{"formula": "wurtzite SiGe", "sg": "P63mc", "case": "+2.4% biaxial strain in the (0001) plane", "xc": "r2SCAN", "a-axis lattice constant [angstrom]": 3.997, "c [angstrom]": 6.418, "calculated density [g/cm^3]": 3.767, "mean NN distance [angstrom]": 2.422, "shortest Ge–neighbor distance in the first coordination shell [angstrom]": 2.422, "maximum distance from Ge to its first-shell neighbors [angstrom]": 2.438}
{"formula": "Al1 B2 N3", "sg": "Cmc2₁, orthorhombic", "case": "+1% biaxial strain in the (001) plane", "xc": "r2SCAN", "a-axis lattice constant [angstrom]": 2.751, "b-axis length [angstrom]": 14.76, "c [angstrom]": 4.338, "calculated density [g/cm^3]": 3.419, "mean NN distance [angstrom]": 1.617, "shortest B–neighbor distance in the first coordination shell [angstrom]": 1.573}
{"formula": "Cl2 Hg1 Mn1", "sg": "C2/m, monoclinic", "case": "+1.6% biaxial strain in the (010) plane", "xc": "PBEsol", "a-axis lattice constant [angstrom]": 6.250, "b-axis length [angstrom]": 3.552, "calculated density [g/cm^3]": 5.167, "mean NN distance [angstrom]": 2.754, "shortest Mn–neighbor distance in the first coordination shell [angstrom]": 2.488, "maximum distance from Mn to its first-shell neighbors [angstrom]": 2.514}
{"formula": "MgAgAs-type TiPtGe", "xc": "r2SCAN", "a-axis lattice constant [angstrom]": 5.947, "calculated density [g/cm^3]": 9.965, "mean NN distance [angstrom]": 2.575, "shortest Ge–neighbor distance in the first coordination shell [angstrom]": 2.575, "maximum distance from Ge to its first-shell neighbors [angstrom]": 2.575, "experiment": "a = 5.935 Å (powder, diffraction)"}
{"formula": "F4 Se1", "sg": "P2₁, monoclinic", "xc": "rVV10", "remark": "doubtful", "a-axis lattice constant [angstrom]": 5.294, "c [angstrom]": 5.612}
{"formula": "Co2 Si2 Ta1 Ti1", "sg": "Amm2, orthorhombic", "case": "-2.4% biaxial strain in the (010) plane", "xc": "r2SCAN", "a-axis lattice constant [angstrom]": 3.735, "b-axis length [angstrom]": 3.332, "c [angstrom]": 12.36, "calculated density [g/cm^3]": 8.698, "mean NN distance [angstrom]": 2.457, "shortest Co–neighbor distance in the first coordination shell [angstrom]": 2.412}
{"formula": "Al1 B2 Ga2 P5", "sg": "Cm, monoclinic", "xc": "PBEsol", "a-axis lattice constant [angstrom]": 18.89, "b-axis length [angstrom]": 3.550, "c [angstrom]": 5.058, "calculated density [g/cm^3]": 3.483, "mean NN distance [angstrom]": 2.111, "angle between the a and c axes of the conventional cell [°]": 105.4}
{"formula": "Cd1 Se1 Te3 Zn3", "sg": "Amm2, orthorhombic", "xc": "r2SCAN", "a-axis lattice constant [angstrom]": 4.331, "b-axis length [angstrom]": 8.631, "c [angstrom]": 12.25, "calculated density [g/cm^3]": 5.588, "mean NN distance [angstrom]": 2.579, "shortest Cd–neighbor distance in the first coordination shell [angstrom]": 2.663}
{"formula": "spinel CdIn2O4", "sg": "Fd-3m", "xc": "r2SCAN", "a-axis lattice constant [angstrom]": 9.201, "calculated density [g/cm^3]": 6.925, "mean NN distance [angstrom]": 2.188, "average bond length from Cd to its 4 closest atoms [angstrom]": 2.201, "experiment": "a = 9.167 Å (spinel), density = 6.92 g/cm³ (spinel, powder)"}
{"formula": "In1 N3 Sc2", "sg": "P-3m1, trigonal", "case": "-0.5% uniaxial strain along [0001]", "xc": "r2SCAN", "a-axis lattice constant [angstrom]": 3.243, "c [angstrom]": 7.799, "calculated density [g/cm^3]": 5.769, "mean NN distance [angstrom]": 2.264, "shortest In–neighbor distance in the first coordination shell [angstrom]": 2.316, "maximum distance from In to its first-shell neighbors [angstrom]": 2.316}
{"formula": "Ge9 Si1", "sg": "R3m, rhombohedral", "xc": "r2SCAN", "a-axis lattice constant [angstrom]": 3.995, "c [angstrom]": 48.88, "calculated density [g/cm^3]": 5.028, "mean NN distance [angstrom]": 2.438}
{"formula": "As3 In7 N3 Sb1", "sg": "Imm2, orthorhombic", "case": "-2.4% uniaxial strain along [001]", "xc": "r2SCAN", "a-axis lattice constant [angstrom]": 4.068, "b-axis length [angstrom]": 4.076, "c [angstrom]": 38.44, "calculated density [g/cm^3]": 6.213, "mean NN distance [angstrom]": 2.411, "shortest N–neighbor distance in the first coordination shell [angstrom]": 2.216}
{"formula": "zinc-blende CdO", "xc": "r2SCAN", "a-axis lattice constant [angstrom]": 5.094, "calculated density [g/cm^3]": 6.453, "mean NN distance [angstrom]": 2.206, "average bond length from Cd to its 4 closest atoms [angstrom]": 2.206, "experiment": "CdO (cubic, Fm-3m): density = 8150 kg/m³ (298 K)"}
{"formula": "Al2 B2 Ca1 O7", "sg": "R32, rhombohedral", "case": "at 2 GPa", "xc": "r2SCAN", "a-axis lattice constant [angstrom]": 4.775, "c [angstrom]": 23.43, "calculated density [g/cm^3]": 2.451, "mean NN distance [angstrom]": 1.527}
{"formula": "Al1 In1 N4 Sc2", "sg": "P2/m, monoclinic", "case": "+2.4% uniaxial strain along [100]", "xc": "r2SCAN", "a-axis lattice constant [angstrom]": 5.512, "b-axis length [angstrom]": 3.146, "c [angstrom]": 5.508, "calculated density [g/cm^3]": 5.348, "mean NN distance [angstrom]": 2.198, "shortest In–neighbor distance in the first coordination shell [angstrom]": 2.250}
{"formula": "Ge1 Nb2 Ni2 Si1", "sg": "P4mm, tetragonal", "xc": "r2SCAN", "a-axis lattice constant [angstrom]": 3.584, "c [angstrom]": 6.476, "calculated density [g/cm^3]": 8.062, "mean NN distance [angstrom]": 2.424}
{"formula": "Cl1 I2 Li3", "sg": "Imm2, orthorhombic", "xc": "r2SCAN", "a-axis lattice constant [angstrom]": 4.340, "b-axis length [angstrom]": 13.07, "c [angstrom]": 5.991, "calculated density [g/cm^3]": 3.031, "mean NN distance [angstrom]": 2.515, "average bond length from I to its 4 closest atoms [angstrom]": 2.766}
{"formula": "antiperovskite La₃InO", "sg": "Pm-3m, cubic", "xc": "r2SCAN", "a-axis lattice constant [angstrom]": 5.085, "calculated density [g/cm^3]": 6.913, "mean NN distance [angstrom]": 2.753, "experiment": "a = 5.072 Å (X-ray powder diffraction)"}
{"formula": "Al2 Ga1 N1 P2", "sg": "Imm2, orthorhombic", "xc": "r2SCAN", "a-axis lattice constant [angstrom]": 3.640, "b-axis length [angstrom]": 10.93, "c [angstrom]": 5.055, "calculated density [g/cm^3]": 3.297, "mean NN distance [angstrom]": 2.070, "shortest Al–neighbor distance in the first coordination shell [angstrom]": 1.883}
{"formula": "Nb2O5", "sg": "C2/m", "case": "+1.6% uniaxial strain along [100]", "xc": "r2SCAN", "a-axis lattice constant [angstrom]": 8.471, "b-axis length [angstrom]": 6.728, "calculated density [g/cm^3]": 3.577, "mean NN distance [angstrom]": 1.854, "shortest O–neighbor distance in the first coordination shell [angstrom]": 1.818, "maximum distance from O to its first-shell neighbors [angstrom]": 1.908, "experiment": "unstrained Nb2O5 (phase not stated): density = 4.6 g/cm³ (given as specific gravity)"}
{"formula": "CoGa2Se4", "sg": "I-42m", "case": "+1.5% biaxial strain in the (001) plane", "xc": "HSE06", "a-axis lattice constant [angstrom]": 5.548, "c [angstrom]": 11.20, "calculated density [g/cm^3]": 4.952, "mean NN distance [angstrom]": 2.444, "shortest Se–neighbor distance in the first coordination shell [angstrom]": 2.442, "maximum distance from Se to its first-shell neighbors [angstrom]": 2.451}
{"formula": "As1 O3 Sc1", "sg": "R3m, rhombohedral", "xc": "r2SCAN", "a-axis lattice constant [angstrom]": 5.748, "c [angstrom]": 7.619, "calculated density [g/cm^3]": 3.836, "mean NN distance [angstrom]": 1.850, "average bond length from As to its 3 closest atoms [angstrom]": 1.806}
{"formula": "Cl2 Mg2 S1", "sg": "R-3m, rhombohedral", "xc": "r2SCAN+D3(BJ)", "a-axis lattice constant [angstrom]": 3.628, "c [angstrom]": 26.26, "calculated density [g/cm^3]": 2.522, "mean NN distance [angstrom]": 2.510}
{"formula": "Rh2CuPb", "sg": "Fm-3m", "xc": "r2SCAN", "a-axis lattice constant [angstrom]": 6.260, "calculated density [g/cm^3]": 12.90, "mean NN distance [angstrom]": 2.711}